Simulation summary

1. CdBe3S3Se [Pmm2], -3% uniaxial strain parallel to [100]: DD-RSH-CAM calculated Eg 3.91 eV
2. Ta5W [P-3m1], at 16 GPa: HSE06 calculated Eg 0.00 eV
3. wurtzite GaP [P63mc], +1.6% uniaxial strain along [11-20], other dimensions held: DD-RSH-CAM calculated Eg 2.03 eV; vs measured: GaP (P63mc): band gap 2.19 eV (nanostructure, film, 10 K, photoluminescence excitation)
4. Rb2O [P42/mnm]: LDA (VWN) (remark: doubtful: the gap is so narrow that the bands may be crossed or inverted) calculated Eg 0.08 eV